| formula | space group | theory | remark | result | experiment |
|---|---|---|---|---|---|
| rhombohedral AgCo3CrSe5 | R3m, No. 160 | DFT-r2SCAN | - | max. atomic moment 2.93 Bohr magnetons; magnetization 0.00 T; lowest energy among non-FM spin configurations, referenced to FM -107 meV per magnetic atom | - |
| perovskite RbUO3 | - | DFT-r2SCAN | - | max. atomic moment 0.93 Bohr magnetons; magnetization 0.00 T; lowest energy among non-FM spin configurations, referenced to FM -15 meV per magnetic atom | ordered moment 0.2 μB (for U, low-temperature neutron powder diffraction) |
| rhombohedral Pu2PTe | R-3m, No. 166 | DFT-PBE | - | max. atomic moment 5.25 Bohr magnetons; magnetization 1.17 T; spin polarization ratio at the Fermi energy (absolute value) 96 %; lowest energy among non-FM spin configurations, referenced to FM 20 meV per magnetic atom | - |
| trigonal CaOs2O6 | P-31m, No. 162 | DFT-r2SCAN | - | max. atomic moment 1.43 Bohr magnetons; magnetization 0.60 T | - |
| cubic ZrFe4Ru | F-43m, No. 216 | DFT-r2SCAN | - | max. atomic moment 2.77 Bohr magnetons; magnetization 1.59 T; spin polarization ratio at the Fermi energy (absolute value) 30 %; lowest energy among non-FM spin configurations, referenced to FM 158 meV per magnetic atom | - |
| LaCoSn | Pnma | DFT-r2SCAN | - | max. atomic moment 1.69 Bohr magnetons; magnetization 0.00 T; spin polarization ratio at the Fermi energy (absolute value) 0.0 %; lowest energy among non-FM spin configurations, referenced to FM -62 meV per magnetic atom | - |
| orthorhombic BaCoOS | Cmcm, No. 63 | r2SCAN+rVV10 | - | max. atomic moment 2.18 Bohr magnetons; magnetization 0.00 T; lowest energy among non-FM spin configurations, referenced to FM -128 meV per magnetic atom | ordered moment 3.017 μB (orthorhombic, BaZnSO type, single crystal, for Co, 100 K, neutron Laue diffraction refinement) |
| triclinic FeThBr6 | P1, No. 1 | r2SCAN+U+rVV10 | the magnetic order is undecided | max. atomic moment 3.64 Bohr magnetons; magnetization 0.00 T; lowest energy among non-FM spin configurations, referenced to FM 0.0 meV per magnetic atom | - |
| rhombohedral NiGe(OH)6 | R3, No. 146 | r2SCAN+U+rVV10 | - | max. atomic moment 1.72 Bohr magnetons; magnetization 0.00 T; lowest energy among non-FM spin configurations, referenced to FM -1 meV per magnetic atom | - |
| Pt3Ag | I4/mmm | DFT-r2SCAN | - | max. atomic moment 0.28 Bohr magnetons; magnetization 0.13 T; spin polarization ratio at the Fermi energy (absolute value) 12 %; lowest energy among non-FM spin configurations, referenced to FM 2 meV per magnetic atom | - |
| orthorhombic NdMn6Sn6 | Immm, No. 71 | DFT-r2SCAN | 4f moments left out | max. atomic moment 3.82 Bohr magnetons; magnetization 0.95 T; spin polarization ratio at the Fermi energy (absolute value) 28 %; lowest energy among non-FM spin configurations, referenced to FM 9 meV per magnetic atom | saturation moment per atom 1.154 μB (2 K, magnetization isotherms) |
| tetragonal KMnFeAs2 | P42/mmc, No. 131 | DFT-r2SCAN | - | max. atomic moment 3.59 Bohr magnetons; magnetization 0.00 T; spin polarization ratio at the Fermi energy (absolute value) 0.0 %; lowest energy among non-FM spin configurations, referenced to FM -377 meV per magnetic atom | - |
| alpha-MnMoO4 | - | r2SCAN+U | - | max. atomic moment 4.16 Bohr magnetons; magnetization 0.00 T; lowest energy among non-FM spin configurations, referenced to FM -4 meV per magnetic atom | - |
| Mn(OH)Cl | P63mc | r2SCAN+rVV10 | - | max. atomic moment 4.18 Bohr magnetons; magnetization 0.00 T; lowest energy among non-FM spin configurations, referenced to FM -14 meV per magnetic atom | - |
| monoclinic Ba3Ti2Tc2O11 | C2/m, No. 12 | r2SCAN+U | - | max. atomic moment 1.49 Bohr magnetons; magnetization 0.00 T; lowest energy among non-FM spin configurations, referenced to FM -389.1 meV per magnetic atom | - |
| tetragonal RuVAsO6 | P42nm, No. 102 | DFT-r2SCAN | - | max. atomic moment 0.88 Bohr magnetons; magnetization 0.00 T; spin polarization ratio at the Fermi energy (absolute value) 100 % | - |
| orthorhombic CsMgVF6 | Imma, No. 74 | r2SCAN+U | - | max. atomic moment 1.52 Bohr magnetons; magnetization 0.00 T; lowest energy among non-FM spin configurations, referenced to FM -1 meV per magnetic atom | - |
| hexagonal Mn6Pd6Ge5 | P-62m, No. 189 | DFT-r2SCAN | - | max. atomic moment 3.91 Bohr magnetons; magnetization 1.04 T; spin polarization ratio at the Fermi energy (absolute value) 49 %; lowest energy among non-FM spin configurations, referenced to FM 40 meV per magnetic atom | - |
| CaFeIO6 | P312 | DFT-r2SCAN | - | max. atomic moment 3.93 Bohr magnetons; magnetization 0.00 T; lowest energy among non-FM spin configurations, referenced to FM -6 meV per magnetic atom | - |
| LiCa4As2Te | I4/mcm | DFT-PBE | - | max. atomic moment 0.04 Bohr magnetons; magnetization 0.05 T; spin polarization ratio at the Fermi energy (absolute value) 47 %; lowest energy among non-FM spin configurations, referenced to FM 15 meV per magnetic atom | - |
| orthorhombic KNiCrF6 | Imma, No. 74 | r2SCAN+U+rVV10 | - | max. atomic moment 2.38 Bohr magnetons; magnetization 0.09 T; lowest energy among non-FM spin configurations, referenced to FM -9 meV per magnetic atom | - |
| orthorhombic CrVO4 | Pnma, No. 62 | r2SCAN+U | - | max. atomic moment 2.37 Bohr magnetons; magnetization 0.00 T; lowest energy among non-FM spin configurations, referenced to FM -2 meV per magnetic atom | CrVO4 (CrVO4 type, Cmcm): ordered moment 2.1 μB (for Cr, neutron diffraction) |
| tetragonal KEuCr2O6 | P4/mmm, No. 123 | DFT-r2SCAN | - | max. atomic moment 6.13 Bohr magnetons; magnetization 0.00 T; spin polarization ratio at the Fermi energy (absolute value) 0.0 %; lowest energy among non-FM spin configurations, referenced to FM -29 meV per magnetic atom | - |
| rhombohedral Na3MnThCl9 | R-3, No. 148 | r2SCAN+U+rVV10 | the magnetic order is undecided | max. atomic moment 4.50 Bohr magnetons; magnetization 0.16 T; lowest energy among non-FM spin configurations, referenced to FM 0.0 meV per magnetic atom | - |
| orthorhombic LuUSe4 | Imm2, No. 44 | DFT-r2SCAN | - | max. atomic moment 2.15 Bohr magnetons; magnetization 0.00 T; spin polarization ratio at the Fermi energy (absolute value) 0.0 %; lowest energy among non-FM spin configurations, referenced to FM -10 meV per magnetic atom | - |
| YGa | I41/amd | DFT-r2SCAN | - | max. atomic moment 0.09 Bohr magnetons; magnetization 0.06 T; spin polarization ratio at the Fermi energy (absolute value) 46 %; lowest energy among non-FM spin configurations, referenced to FM 16 meV per magnetic atom | - |
| monoclinic FeRuBr6 | C2/m, No. 12 | PBE+U | the magnetic order is undecided | max. atomic moment 3.60 Bohr magnetons; magnetization 0.00 T; spin polarization ratio at the Fermi energy (absolute value) 0.0 %; lowest energy among non-FM spin configurations, referenced to FM -1 meV per magnetic atom | - |
| hexagonal UPdAs | P63/mmc, No. 194 | DFT-r2SCAN | - | max. atomic moment 2.63 Bohr magnetons; magnetization 0.56 T; spin polarization ratio at the Fermi energy (absolute value) 99 %; lowest energy among non-FM spin configurations, referenced to FM 31 meV per magnetic atom | - |
| orthorhombic Co2NiB | Pnma, No. 62 | DFT-r2SCAN | - | max. atomic moment 1.56 Bohr magnetons; magnetization 1.03 T; spin polarization ratio at the Fermi energy (absolute value) 59 %; lowest energy among non-FM spin configurations, referenced to FM 15 meV per magnetic atom | - |
| monoclinic Hf4Co2Cd2In3 | P2/m, No. 10 | DFT-r2SCAN | - | max. atomic moment 0.83 Bohr magnetons; magnetization 0.00 T; spin polarization ratio at the Fermi energy (absolute value) 0.0 %; lowest energy among non-FM spin configurations, referenced to FM -9 meV per magnetic atom | - |
| hexagonal CrAsO3 | P63mc, No. 186 | r2SCAN+U | - | max. atomic moment 2.40 Bohr magnetons; magnetization 0.00 T; lowest energy among non-FM spin configurations, referenced to FM -103 meV per magnetic atom | - |
| orthorhombic Li2MnOS | Pmma, No. 51 | DFT-r2SCAN | - | max. atomic moment 3.88 Bohr magnetons; magnetization 0.00 T; lowest energy among non-FM spin configurations, referenced to FM -142 meV per magnetic atom | - |